In experiments on HfRh (Pm-3m), the volume is 16.80 Å³/atom (diffraction).
Task: estimate the MACE-MPA-0 (a learned potential that was trained on PBE), at its own relaxed structure and not DFT's result for HfRh in Pm-3m.
Answer: volume per atom 18 A^3/atom

Q: What does rev-vdW-DF2 give for L12 Mn3Ir in Pm-3m?
A: The volume per atom is 12 A^3/atom.

When Fe2MnSi (Fm-3m) is measured, the volume is 10.92 Å³/atom (diffraction).
Task: estimate the GGA-PBE result for Fe2MnSi in Fm-3m.
Answer: volume per atom 11 A^3/atom

In experiments on GaF3 (R-3c), the volume is 11.77 Å³/atom (293 K, diffraction).
Q: What does LAK give for alpha-GaF3?
A: The volume per atom is 12 A^3/atom.

Experiment gives SiC (F-43m) a volume of 10.35 Å³/atom (diffraction).
Task: estimate the revPBE result for zinc-blende SiC.
Answer: volume per atom 11 A^3/atom

When KBr (Fm-3m) is measured, the volume is 35.94 Å³/atom (diffraction).
Task: estimate the GGA-PBE result for rock-salt KBr in Fm-3m.
Answer: volume per atom 38 A^3/atom

Task: estimate the HSE result for Ta5Ge3 in I4/mcm.
Answer: volume per atom 16 A^3/atom

In experiments on Na3AlF6 (P21/c), the volume is 11.75 Å³/atom (diffraction).
Q: What does optB86b-vdW give for Na3AlF6 in P21/c?
A: The volume per atom is 12 A^3/atom.

When KClO3 (P21/m) is measured, the volume is 17.05 Å³/atom (diffraction).
Q: What does PET-MAD (a learned potential that was trained on r2SCAN), at its own relaxed structure and not DFT's give for monoclinic KClO3 in P21/m?
A: The volume per atom is 17 A^3/atom.

Task: estimate the r2SCANh result for CoGa2O4 in Imma.
Answer: volume per atom 10 A^3/atom

Measurements on BiCdO2Cl (P21/m) find a volume of 18.65 Å³/atom (293 K, diffraction).
Q: What does revPBE give for BiCdO2Cl in P21/m (remark: it relaxed far from the starting structure)?
A: The volume per atom is 23 A^3/atom.

When UAl3 (Pm-3m) is measured, the volume is 19.23 Å³/atom (diffraction).
Task: estimate the HSE result for UAl3 in Pm-3m.
Answer: volume per atom 20 A^3/atom

Q: What does rev-vdW-DF2 give for spinel ZnGa2O4?
A: The volume per atom is 11 A^3/atom.

Experimentally, Tl2Cu2SnS4 (Ibam) has a volume of 22.58 Å³/atom (175 K, diffraction).
Task: estimate the rev-vdW-DF2 result for Tl2Cu2SnS4 in Ibam.
Answer: volume per atom 23 A^3/atom

Task: estimate the r²SCAN result for LuSi in Cmcm.
Answer: volume per atom 20 A^3/atom

Experimentally, UO2 (Fm-3m) has a volume of 13.63 Å³/atom (diffraction).
Task: estimate the GGA-PBEsol result for fluorite UO2.
Answer: volume per atom 13 A^3/atom

As measured, Si (Fd-3m) has a volume of 20.02 Å³/atom (298 K, diffraction).
Q: What does PBE+D3 give for diamond cubic Si?
A: The volume per atom is 20 A^3/atom.

In the lab, Ni2VSn (Fm-3m) shows a volume of 13.74 Å³/atom (diffraction).
Q: What does B3LYP give for Heusler Ni2VSn in Fm-3m?
A: The volume per atom is 14 A^3/atom.

Measurements on Tl2SnS3 (C2/m) find a volume of 27.15 Å³/atom (diffraction).
Q: What does r2SCAN+D4 give for Tl2SnS3 in C2/m?
A: The volume per atom is 28 A^3/atom.

As measured, GdScO3 (Pnma) has a volume of 12.47 Å³/atom (diffraction).
Task: estimate the RPBE result for perovskite GdScO3.
Answer: volume per atom 13 A^3/atom

As measured, Be2B (Fm-3m) has a volume of 8.49 Å³/atom (diffraction).
Q: What does rVV10 give for antifluorite Be2B in Fm-3m?
A: The volume per atom is 8 A^3/atom.

Measurements on USi3 (Pm-3m) find a volume of 16.36 Å³/atom (diffraction).
Q: What does DFT-LDA give for USi3 in Pm-3m?
A: The volume per atom is 16 A^3/atom.

In the lab, MgH2 (P42/mnm) shows a volume of 10.27 Å³/atom (diffraction).
Task: estimate the SCAN result for α-MgH2.
Answer: volume per atom 10 A^3/atom

Q: What does BEEF-vdW give for Y5Pb3 in P63/mcm?
A: The volume per atom is 30 A^3/atom.

When CsCuS6 (P-1) is measured, the volume is 25.24 Å³/atom (diffraction).
Task: estimate the vdW-DF2 result for CsCuS6 in P-1.
Answer: volume per atom 28 A^3/atom

As measured, MnPt (P4/mmm) has a volume of 14.66 Å³/atom (diffraction).
Task: estimate the optB86b-vdW result for CuAu-I-type MnPt.
Answer: volume per atom 14 A^3/atom

When Ca5(PO4)3F (P63/m) is measured, the volume is 12.47 Å³/atom (diffraction).
Task: estimate the PBE+D3 result for Ca5(PO4)3F in P63/m.
Answer: volume per atom 12 A^3/atom

In experiments on PdS (P42/m), the volume is 17.07 Å³/atom (diffraction).
Q: What does GGA-PBEsol give for vysotskite (PdS) in P42/m?
A: The volume per atom is 17 A^3/atom.

Experiment gives Si2ON2 (Cmc21) a volume of 11.82 Å³/atom (diffraction).
Task: estimate the PBE0 result for Si2ON2 in Cmc21.
Answer: volume per atom 12 A^3/atom

When Na2In2SiS6 (Cc) is measured, the volume is 24.43 Å³/atom (293 K, diffraction).
Task: estimate the BEEF-vdW result for Na2In2SiS6 in Cc.
Answer: volume per atom 26 A^3/atom

Measurements on CdTe (F-43m) find a volume of 34.01 Å³/atom (diffraction).
Q: What does vdW-DF2 give for sphalerite-type CdTe?
A: The volume per atom is 39 A^3/atom.

In the lab, TbFeO3 (Pnma) shows a volume of 11.39 Å³/atom (diffraction).
Q: What does r2SCAN+D3 give for TbFeO3 in Pnma?
A: The volume per atom is 11 A^3/atom.